Simulation summary

trigonal Zn2SrPAs (space group #156) by DFT-PBEsol (remark: without LO-TO splitting) → highest Γ-point phonon frequency 260 cm^-1
tetragonal Co2RuTa (space group #123) by PET-OMat-S (machine-learned potential) (remark: without LO-TO splitting) → highest Γ-point phonon frequency 233 cm^-1
tetragonal AlInSb2 (space group #115), (001) biaxial strain, ε = -1.5% by PET-MAD-S 1.6 (machine-learned potential) (remark: without LO-TO splitting) → highest Γ-point phonon frequency 314 cm^-1
orthorhombic PbGe3 (space group #63), in the SnGe3 lattice by DFT (LDA) (remark: without LO-TO splitting) → highest Γ-point phonon frequency 283 cm^-1
hexagonal ZnCdSe2 (space group #186), (0001) biaxial strain, ε = -1.5% by DFT-PBEsol (remark: without LO-TO splitting) → highest Γ-point phonon frequency 236 cm^-1
rhombohedral antimony sulfide (Sb2S3) (space group #166) by PET-MAD-S 1.6+D3(BJ) (machine-learned potential) (remark: without LO-TO splitting) → highest Γ-point phonon frequency 293 cm^-1
tetragonal CuZrTa (space group #107) by DFT-PBEsol (remark: without LO-TO splitting) → highest Γ-point phonon frequency 194 cm^-1
orthorhombic SnGeSe4 (space group #65) by MACE-MPA-0 (machine-learned potential) (remark: without LO-TO splitting) → highest Γ-point phonon frequency 161 cm^-1
rhombohedral In2TeSe (space group #160) by DFT (LDA) (remark: without LO-TO splitting) → highest Γ-point phonon frequency 215 cm^-1
α-Sn (space group Fd-3m) by revTPSS (remark: without LO-TO splitting) → highest Γ-point phonon frequency 188 cm^-1; vs measured: Sn (alpha (diamond cubic), Fd-3m): highest zone-centre phonon = 196.7 cm⁻¹ (film, 300 K, Raman mapping)
trigonal AlIn2N3 (space group #164), external pressure of 4 GPa by DFT-PBE (remark: without LO-TO splitting) → highest Γ-point phonon frequency 602 cm^-1
alpha-quartz germania (space group #154) by PET-OMat-S (machine-learned potential) (remark: without LO-TO splitting) → highest Γ-point phonon frequency 886 cm^-1; vs measured: highest zone-centre phonon = 960 cm⁻¹ (Raman)